Computed values

optB88-vdW run on PbGe2Cl6 (C2/m), [100] axis strained uniaxially by -2% finished: me* = 0.51 m_0
DFT-LDA run on CO2 (P42/mnm), started as P41212 finished: volume = 12.3 Å³ per atom [measured: CO2 (Pa-3): volume = 14.82 Å³/atom (150 K, diffraction)]
rev-vdW-DF2 run on CaGe2P2 (R-3m) finished: density of states within about 0.2 eV of the Fermi energy = 0.073 states/eV per atom
MACE-MPA-0 (machine-learned potential) run on chromium rhodium germanide (CrRh2Ge) (I4/mmm) finished: ΔHf = -0.33 eV/atom